compound  space group  case  theory  remark  result  experimental value
Ni₃Si  Pm3̄m  neutral missing nickel atom (v_Ni)  DFT-r2SCAN  -  change in net magnetic moment per vacancy 0.00 Bohr magnetons  -
TlSe-type In₀.₅Ga₀.₅Te  -  (100) surface  RPBE  -  surface energy per unit area 0.04 J/m2  -
cubic Laves phase LaAl2  Fd-3m  -  r2SCAN, from the Fermi surface  -  mean intraband plasma frequency 3.84 eV  -
O₇Tl₄V₂  P3̄m1  -  DFT-r2SCAN  -  volumetric mass density 7.20 g/cc; E_compound − E_competing phases -17 meV/atom; atomisation energy per atom 4.74 eV atom⁻¹  O7Tl4V2 (phase not stated): density = 8.21 g/cm³ (292 K)
Fe₃Zn  Pm3̄m  -  DFT-r2SCAN  -  elongation of the equilibrium morphology 1; flatness of the Wulff construction 1; percentage of total facet area from the dominant form in the equilibrium morphology 25 %; area-averaged γ of the equilibrium crystal shape (ECS) 2.218 J/m2; nanoparticle formation energy (size 5 nm) 0.220 eV atom⁻¹; sphericity (Wulff construction) 0.98  -
CrFeO₄Zn  Imma  -  DFT-HSE06  -  calculated minimum direct energy gap 2.61 eV  -
B₆Co₂₁Fe₂  Fm3̄m  -  DFT-r2SCAN  -  net magnetization 1.26 μ_B/atom  -
La₉Ni₅O₁₉  Fmm2  boron interstitial (Bᵢ)  r2SCAN+U  may include the filling of a band  B binding energy (one added atom) 4.41 eV  -
InBi  P4/nmm  -  r2SCAN+rVV10  -  minimum anti-site pair energy 0.76 eV  -
MoRu₂V₃  Cmmm  -  DFT-r2SCAN  -  formation energy from the elements -0.31 eV atom⁻¹  -
S₄Sn₃  C2/m  -  HSE06+D3  -  calculated minimum direct energy gap 0.65 eV; calculated electronic band gap Eg with SOC included 0.64 eV; volumetric mass density 4.98 g/cc; E_compound − E_competing phases 93 meV/atom  -
Au₃Ga₂Y  Imma  -  DFT-r2SCAN  -  net magnetization 0.00 μ_B/atom  -
F₂NiO₆S₂  R3̄  -  r2SCAN+U+rVV10  -  formation energy from the elements -1.63 eV atom⁻¹  -
Li₁₂Pa₃Se₁₆W  P1  -  DFT-r2SCAN  the magnetic order is undecided  largest local moment 0.54 Bohr magnetons; net magnetization 0.02 T; energy change from FM to the most stable non-FM ordering 0.0 meV per magnetic atom  -
Fe₃Sc₂Si  P6₃/mmc  double counting: fixed, kelvin: 600  r2SCAN+DMFT at 600 K with a fixed double counting, paramagnetic  -  paramagnetic DMFT band gap 0.0 eV  -
HoAuIn  P-62m  -  DFT-PBEsol  -  volumetric mass density 12.10 g/cc; E_compound − E_competing phases -61 meV/atom; electronic density of states at the Fermi level N(EF) 0.35 per eV per atom  -
Pd13Sn2  P-1  -  r2SCAN+rVV10  -  bulk modulus 187 GPa  -
GeO₅Sc₂  C2/c  antimony substitutional on germanium (Sb_Ge)  the study of a defect (r2SCAN, against HSE06's band edges)  -  E_form (mid-gap Fermi level, growth conditions favoring the defect) 0.83 eV  -
BaI₄Pb  C2/m  -  r2SCAN+rVV10  -  bulk modulus 12 GPa  -
V3BO6  Pnma  (210) surface  r2SCAN+U  -  surface energy per unit area 1.32 J/m2  -
In₂Te₅(II)  -  -  r2SCAN+rVV10  -  modulus of rigidity (G) 11 GPa; Young's modulus 28 GPa  -
RhSc₃  P6₃/mmc  spin polarization neglected  r2SCAN+rVV10  -  volumetric mass density 5.01 g/cc; atomisation energy per atom 4.97 eV atom⁻¹; electronic density of states at the Fermi level N(EF) 1.564 per eV per atom  -
Sr3Cu2Sc2O5S2  I4/mmm  -  DFT-r2SCAN  -  average volume per atom 15.3 A^3/atom  volume = 15.42 Å³/atom (diffraction)
hexagonal BN  -  -  r2SCAN+D4  -  average volume per atom 8.9 A^3/atom  volume = 9.04 Å³/atom (diffraction)
B₁₆RhW₁₅  C2  -  DFT-r2SCAN  -  volumetric mass density 15.23 g/cc; E_compound − E_competing phases 39 meV/atom; atomisation energy per atom 7.34 eV atom⁻¹; electronic density of states at the Fermi level N(EF) 0.35 per eV per atom  -
GaNiSn  F4̄3m  (110) surface, spin polarization neglected  DFT-r2SCAN  -  WF 4.63 eV  -
K2Ni12As7  P-6  (10-10) surface, no spin  DFT-PBEsol  -  surface energy per unit area 0.65 J/m2  -
Ag₂Al₃Pr  P6/mmm  -  DFT-r2SCAN  -  formation energy from the elements -0.40 eV atom⁻¹  -
Zr4Rh2N  Fd-3m  no spin  DFT-r2SCAN  -  formation energy from the elements -1.11 eV atom⁻¹  -
GeS₄Y₅  I4/m  -  r2SCAN+rVV10  -  bulk modulus 93 GPa  -
Au₃Hf  Pmmn  (011) surface  DFT-r2SCAN  -  WF 4.93 eV  -
hexagonal O₃TiZn  -  start: r²SCAN  G₀W₀@r2SCAN  -  minimum direct G0W0 band gap (r2SCAN starting point) 5.08 eV; direct QP gap minus fundamental QP gap (G_0W_0 from r2SCAN) 0.02 eV  band gap = 3.06 eV